According to DFT-PBE, double perovskite Ba$_{2}$YTaO$_{6}$ (Fm$\bar{3}$m) (-1% strain applied along the [110] axis) has a calculated band gap of 3.4 eV. Experiment gives unstrained Ba2YTaO6 (Fm-3m) a band gap of 4.6 eV (powder, diffuse reflectance).

According to PET-OMat-S (machine-learned potential), wurtzite AlSb has a softest optical mode frequency at q = 0 (negative if unstable) of 50.12 1/cm.

At the PBE+D3(BJ) level, CdI2-type MgBr$_{2}$ (+1% isotropic strain within the (0001) plane) shows an E(ε) − E(0) of 1.054 meV per atom and a mean in-plane stress σ$_{∥}$ (positive = tensile) of 0.706 GPa.

At the DFT (LDA) level, Hg$_{2}$ZnTe$_{3}$ (C2) (remark: doubtful: it includes the strain energy of another functional's geometry) shows a ΔH$_{f}$ of -0.1 eV atom⁻¹.

At the DFT-PBEsol level, TaVS$_{5}$ (Pm) shows a near-Fermi-level density of states (DOS, window half-width ≈ 0.2 eV) of 0.490 states/eV per atom.

According to DFT-HSE06, Ni$_{3}$SO$_{6}$ (R3) (+0.75% isotropic strain within the (0001) plane) (remark: not the ground state) has a net spin moment of 0.6 μB/atom.

At the HSE06@PBE level, an ultrathin sheet of TlGaS$_{2}$ (biaxial strain ε$_{∥}$ = +1%) shows a calculated E$_{g}$^dir of 2.026 eV.

At the DFT-PBE level, In$_{6}$SbAs$_{2}$P$_{3}$ (P31m) (+2% isotropic strain within the (0001) plane) shows a softest optical mode frequency at q = 0 (negative if unstable) of 43.39 1/cm.

According to SevenNet-l3i5 (machine-learned potential), CsCl-type VRu (remark: without LO-TO splitting) has a highest optical phonon frequency at Γ of 48 1/cm.

According to DFT-PBE, Li$_{2}$NiCo$_{3}$O$_{8}$ (R3m) (under 1.5 GPa pressure) has an a of 5.654 angstrom, a lattice constant c of 14.03 angstrom, a density of 4.840 g/cm^3, a mean NN distance of 1.872 angstrom, a d$_{min}$(Li–first shell) of 1.904 angstrom and a longest Li bond length in the first coordination shell of 2.023 angstrom.

At the DFT-PBEsol level, KLiTe (P4/nmm) (+2% biaxial strain in the (001) plane, other dimensions held) shows a softest optical mode frequency at q = 0 (negative if unstable) of 71.31 1/cm.

According to WC, Ni (Im-3m) has a net spin moment of 0.5 μB/atom. In the lab, Ni (bcc, Im-3m) shows a saturation moment per atom of 0.52 μB (film, grown on GaAs(100), thickness up to 3.5 nm).